PBEsol+D3(BJ) run on Ca₆MgCd₃InGa (I4mm, No. 107) finished: density of states within about 0.4 eV of the Fermi level = 0.625 states/eV per atom
DFT-r2SCAN run on TiB (Pnma) finished: volume = 10.6 Å³ per atom [observed: volume = 10.67 Å³/atom (diffraction)]
DFT-PBEsol run on HfZr2TiO8 (Imm2) (remark: without LO-TO splitting) finished: highest zone-center phonon frequency = 784 cm⁻¹
TM run on Y-Ru-Ni-Zn compound Y₂RuNiZn (Imm2, No. 44) (remark: doubtful: it includes the strain energy of another functional's geometry) finished: formation energy = -0.35 eV per atom
DFT-r2SCAN run on titanium cobalt germanide TiCoGe (P-62m, No. 189), -3.6% uniaxial strain along [11-20] finished: volume = 13.3 Å³ per atom
DFT (LDA) run on tin cadmium selenide SnCd₄Se₅ (I-4, No. 82), +3% biaxial strain in the (001) plane, other dimensions held finished: energy relative to the unstrained cell = 16.61 meV/atom, mean in-plane stress, positive in tension = 2.835 GPa
PET-OMat-S (machine-learned potential) run on Ca-Rh compound Ca₂Rh (I4/mcm, No. 140) finished: elastic constant C44 = 12.28 GPa, Poisson's ratio (Hill average) = 0.305, longitudinal speed of sound in a polycrystal = 4.208 km/s, transverse speed of sound in a polycrystal = 2.230 km/s, elastic Debye temperature = 250.1 K
DFT-HSE06 run on Be₂Sn₂PAs₃ (C2, No. 5), -1.5% biaxial strain in the (001) plane (remark: without LO-TO splitting) finished: highest zone-center phonon frequency = 584 cm⁻¹
DFT-HSE06 run on Zr2TiNi (P4mm) finished: density of states within about 0.2 eV of the Fermi level = 0.832 states/eV per atom, mean Fermi velocity = 3.122 10⁵ m/s
HISS run on rubidium lanthanum chloride Rb₃LaCl₆ (R-3, No. 148) (remark: without LO-TO splitting) finished: highest zone-center phonon frequency = 251 cm⁻¹
DFT-PBEsol run on Zn-In-Cd compound ZnInCd₃ (Cm, No. 8), on the lattice of ZnInGa3 finished: mean distance to the nearest neighbour = 2.584 Å, mean distance from the Cd site to its first shell of neighbours = 2.741 Å
rVV10 run on AsSeCl (P3m1, No. 156), at 1 GPa finished: lowest optical phonon at the zone centre (negative if imaginary) = 105.4 cm⁻¹
HISS run on vanadium cobalt silicide VCoSi (P-62m, No. 189) finished: theoretical band gap = 0.00 eV
PET-OMat-S (machine-learned potential) run on Tl₃VSeS₃ (R3m, No. 160) finished: shear modulus (Hill average) = 6.32 GPa, Young's modulus (Hill average) = 17.12 GPa, highest zone-centre vibration of the computed cell = 460.2 cm⁻¹, energy of mixing from Tl3VS4 and Tl3VSe4 in the I-43m structure = -3.150 meV/atom, Poisson's ratio (Hill average) = 0.355, longitudinal speed of sound in a polycrystal = 2.166 km/s
PBEsol+U run on Ba₂SnOS₃ (Immm, No. 71) finished: bulk modulus = 64 GPa
DFT-r2SCAN run on ordered Sn₀.₅Ge₀.₅ (P3m1, No. 156) finished: volume = 28.8 Å³ per atom
DFT-r2SCAN run on α-SnS finished: bulk modulus = 25 GPa [observed: bulk modulus = 36.6 GPa (synchrotron powder XRD under pressure)]
DFT-HSE06 run on cesium potassium cobalt hydride Cs₂KCoH₆ (Fm-3m, No. 225) finished: lowest optical phonon at the zone centre (negative if imaginary) = 69.98 cm⁻¹
DFT-PBEsol run on Mg2Sc2Pt4B (I4/mmm) finished: lowest optical phonon at the zone centre (negative if imaginary) = -38.05 cm⁻¹
vdW-DF-cx run on Cu2Sb-type MnAlGe (P4/nmm), +2% uniaxial strain along [001], other dimensions held finished: net magnetic moment = 0.72 μB per atom [observed: unstrained MnAlGe (Cu2Sb type, P4/nmm): saturation moment per atom = 0.567 μB (spontaneous moment)]
MACE-MPA-0 (machine-learned potential) run on lanthanum copper tin selenide La₃CuSnSe₇ (P6₃, No. 173), -2.4% biaxial strain in the (0001) plane finished: energy relative to the unstrained cell = 3.828 meV/atom, mean in-plane stress, positive in tension = -0.781 GPa
WC run on In-Al-Sn compound InAl₂Sn (Fm-3m, No. 225) finished: theoretical band gap = 0.00 eV
MACE-MPA-0 (machine-learned potential) run on Ti-Ni-Ga compound Ti₃Ni₂Ga (P4/mmm, No. 123) (remark: without LO-TO splitting) finished: highest zone-center phonon frequency = 258 cm⁻¹
DFT-r2SCAN run on niobium tin platinum telluride NbSn₂PtTe₈ (P2/m, No. 10) finished: density of states within about 0.4 eV of the Fermi level = 0.504 states/eV per atom